Within r2SCAN+U, V₂F₉ (No. 1) (element: Li) is found to have an average binding energy of interstitial Li of 5.27 eV atom⁻¹, a mean lithium intercalation potential of 5.27 V, a volumetric swelling on lithium uptake of 2.0 %, a lithium atoms accommodated per host formula unit of 1 and an energy above the convex hull of competing phases when fully loaded with lithium of -4 meV per atom.

K3Sc4NbO10 (P1) was studied in r2SCAN+rVV10, where its net spin moment equals 0.0 Bohr magnetons per atom.

Within HSE06, As₂Te₉Cl₄ (No. 5) is found to have a calculated band-gap energy of 1.4 eV.

Within r2SCAN, EuHBr (P4/nmm) is found to have a maximum local moment m_max of 6.73 μ_B, a μ_0M_s of 1.31 T and an energy gain of the FM state over the most stable alternative spin configuration of 2 meV per magnetic atom.

Ca2YH7 (Imm2) was studied in r2SCANh, where its V/N equals 11 A^3/atom.

Within r2SCAN, NaMn₂As₂ (No. 99) is found to have a net spin moment of 0.0 Bohr magnetons per atom.

rhombohedral Pb₂ScNbO₆ (No. 146) was studied in r2SCAN+rVV10, where its net spin moment equals 0.0 Bohr magnetons per atom.

NaLuP₂S₆ (No. 2) was studied in r2SCAN, where its ΔEf equals -1.0 eV atom⁻¹.

Within PBE, Be₂PN₃ (No. 44) is found to have a mass per unit volume of 3.19 g/cc, a signed distance to the hull of all other phases (positive above) of 16 meV per atom and an E_coh of 5.43 eV atom⁻¹.

CuPO₄ (No. 15) was studied in r2SCAN, where its ΔEf equals -1.6 eV atom⁻¹.

Ca₂EuUN₄ (No. 139) was studied in r2SCAN, where its bulk elastic modulus equals 124 GPa.

Within r2SCAN+rVV10, rosiaite-type PbSb₂O₆ is found to have a V/N of 15 A^3/atom. Experiment gives PbSb2O6 (P-31m) a volume of 14.54 Å³/atom (diffraction).

Within PBE, ScMnGe (No. 189) is found to have a ΔEf of -0.6 eV atom⁻¹.

Mn₁₂F₂₃ (No. 25) was studied in r2SCAN+U+rVV10 (remark: the magnetic order is undecided), where its net spin moment equals 0.0 Bohr magnetons per atom.

ScAu₂ (No. 191) was studied in a learned potential, on a structure that the potential relaxed and DFT didn't, where its mean atomic volume of the structure optimised with a machine-learned potential and not with DFT equals 18.41 A^3/atom, its E_f (MLIP energy and geometry, not DFT-relaxed) equals -0.602 eV atom⁻¹ and its MLIP energy above competing phases (MLIP-relaxed structure, no DFT relaxation) equals 233 meV per atom. In the lab, ScAu2 (I4/mmm) shows a formation enthalpy of -250.2 kJ/mol (high-temperature direct synthesis calorimetry).

Within r2SCAN+rVV10, K₂CaY₂S₅ (No. 160) is found to have a ΔEf of -2.2 eV atom⁻¹.